orthorhombic CuBiO2 (Immm), -0.75% (010) biaxial strain
functional: PET-MAD-S 1.6 (machine-learned potential)
total energy per atom referenced to zero strain: 1.028 meV per atom
mean in-plane normal stress in the tension-positive convention: -1.404 GPa

hexagonal close-packed Ru
functional: GFN1-xTB (tight binding)
elastic tensor component C44: 135.1 GPa
isotropic Poisson ratio (VRH): 0.221
polycrystalline longitudinal elastic wave velocity vl: 5.892 km s⁻¹
S-wave velocity of the polycrystalline material: 3.527 km s⁻¹
ΘD (elastic): 481.4 K
measured: C44 = 189.2 GPa (hexagonal, single crystal, 293 K, ultrasonic), Poisson's ratio = 0.25 (hcp, 298 K, annealed), longitudinal speed of sound = 6530 m/s (hcp, 293 K), transverse speed of sound = 3.93 km/s (single crystal, 295 K), Debye temperature = 600 K (hexagonal)

hexagonal Sb2SC (P63/mmc)
functional: GGA-PBEsol
average DOS within approximately ±0.2 eV of the Fermi level: 0.260 states/eV per atom

orthorhombic HfSiO4 (Imm2), under 7.5 GPa
functional: r²SCAN
cell volume per atom: 17.4 Å^3/atom
measured: HfSiO4 (I41/amd) at ambient pressure: volume = 10.73 Å³/atom (diffraction)

cubic TaIr3 (Pm-3m), cell parameters taken from FeIr3
functional: GGA-PBE
elastic tensor component C44: 332.4 GPa
isotropic Poisson ratio (VRH): 0.256
polycrystalline longitudinal elastic wave velocity vl: 6.023 km s⁻¹
S-wave velocity of the polycrystalline material: 3.449 km s⁻¹
ΘD (elastic): 473.4 K

t-ZrO2, +1% (001) biaxial strain
functional: MACE-MPA-0 (machine-learned potential)
total energy per atom referenced to zero strain: 3.627 meV per atom
mean in-plane normal stress in the tension-positive convention: 4.880 GPa

orthorhombic CuBiSCl2 (Cmcm), ε_[010] = -3%, uniaxial
functional: GGA-PBE
distance from Bi to its farthest first-shell neighbor: 3.204 angstrom
strain averaged over the two transverse directions: 0.763 %

monoclinic Bi3InSeTe5 (Cm)
functional: mBJ
calculated smallest valence-to-conduction band gap at the same k-point: 1.051 eV

monoclinic Fe7Co5Ni2 (P2/m), ε_[001] = +2%, uniaxial
functional: MACE-MPA-0 (machine-learned potential)
total energy per atom referenced to zero strain: 1.689 meV per atom
uniaxial tensile stress (negative in compression): 2.209 GPa

Nb2O5 (P21/m)
functional: PBE+D2
remark: doubtful: it includes the strain energy of another functional's geometry
ΔE relative to C2/c: 63.97 meV per atom

orthorhombic RuOS (Pmn21)
functional: SevenNet-l3i5 (machine-learned potential)
B0: 258 GPa

rhombohedral LaYAl2O6 (R32), ε_biax = +2.4% in the (0001) plane, all other strains zero
functional: HSE06@PBE
calculated smallest valence-to-conduction band gap at the same k-point: 6.811 eV

triclinic Y4MnCuTi2O12 (P-1), -4.5% (001) biaxial strain
functional: GGA-PBE
net magnetization: 0.21 μB/atom

tetragonal Ba2TiPbO6 (P4/mmm)
functional: SevenNet-0 (machine-learned potential)
B0: 118 GPa

Ba2TiSnO6 (P4/mmm), -0.8% biaxial strain in the (100) plane
functional: PET-MAD-S 1.6 (machine-learned potential)
total energy per atom referenced to zero strain: 1.875 meV per atom
mean in-plane normal stress in the tension-positive convention: -2.828 GPa

cubic MgCu2O4 (Fd-3m)
functional: r²SCAN
remark: doubtful: it includes the strain energy of another functional's geometry
ΔE relative to I41/a: 2.67 meV per atom

trigonal GdLaO3 (P3m1)
functional: DFT-LDA
density ρ: 7.871 g/cm³
mean nearest-neighbour distance: 2.316 angstrom
a: 3.787 angstrom
c: 5.845 angstrom
mean distance d_avg of the 4 nearest atoms from the La site: 2.362 angstrom

AgCuAu2Sn2 (Immm), -1% biaxial strain in the (010) plane
functional: vdW-DF-cx
remark: doubtful: it relaxed to a cell whose proportions differ from the given one's by over 8%
average DOS within approximately ±0.2 eV of the Fermi level: 0.326 states/eV per atom
total energy per atom referenced to zero strain: 1.585 meV per atom
mean in-plane normal stress in the tension-positive convention: -1.250 GPa

NbSiC2 (P-4m2)
functional: PET-OMat-S (machine-learned potential)
lowest ω_opt(Γ) (< 0 if imaginary): 203.0 cm^-1

trigonal TiSi3C4 (P3m1)
functional: GGA-PBEsol
a: 3.122 angstrom
c: 20.73 angstrom
density ρ: 3.419 g/cm³
mean nearest-neighbour distance: 1.909 angstrom
minimum first-shell coordination distance d_min of Ti: 1.960 angstrom
distance from Ti to its farthest first-shell neighbor: 2.069 angstrom

tetragonal FeAl2 (I4/mmm), cell parameters taken from RuAl2
functional: GGA-PBE
calculated energy gap: 0.00 eV

tetragonal Hf3TiO8 (I-42m), ε_[110] = -1.2%, uniaxial
functional: r²SCAN
a: 4.998 angstrom
c: 10.36 angstrom
density ρ: 9.134 g/cm³
mean nearest-neighbour distance: 1.969 angstrom
minimum first-shell coordination distance d_min of O: 1.846 angstrom
distance from O to its farthest first-shell neighbor: 2.222 angstrom

rhombohedral Li2SbNbO6 (R-3)
functional: HSE06@PBE
calculated smallest valence-to-conduction band gap at the same k-point: 5.243 eV

monoclinic Ge4Si3C (Cm), -3.6% (001) biaxial strain
functional: r²SCAN
remark: doubtful
total energy per atom referenced to zero strain: 31.16 meV per atom

Ag2S (Fm-3m), at 4 GPa
functional: r²SCAN+rVV10
cell volume per atom: 18.5 Å^3/atom
measured: Ag2S (P21/c) at ambient pressure: volume = 18.90 Å³/atom (diffraction)

rhombohedral NaTaN2 (R-3m)
functional: GGA-PBE
formation energy: -0.99 eV per atom

monoclinic HfPtS4 (P2/m)
functional: PBE+D3(BJ)
remark: without LO-TO splitting
highest-frequency Γ mode without LO–TO splitting: 347 cm^-1

10H-ZnS, ε_[0001] = +1.5%, uniaxial
functional: Stillinger-Weber (force field)
cell volume per atom: 19.8 Å^3/atom
measured: unstrained ZnS (10-layer polytype, P63mc): volume = 19.76 Å³/atom (diffraction)

monoclinic GaAlO3 (Cm), -1% (001) biaxial strain
functional: PBE+D3(BJ)
conduction-band effective mass: 0.32 m_e

orthorhombic GaAl2N3 (C222)
functional: r²SCAN
cell volume per atom: 10.7 Å^3/atom

tetragonal MgPbBi2 (P4/mmm), ε_biax = +2.4% in the (001) plane, all other strains zero
functional: GGA-PBEsol
calculated energy gap: 0.00 eV

orthorhombic In2AlAs2Sb (Imm2), ε_[001] = +2.4%, uniaxial
functional: DFT-LDA
cell volume per atom: 27.6 Å^3/atom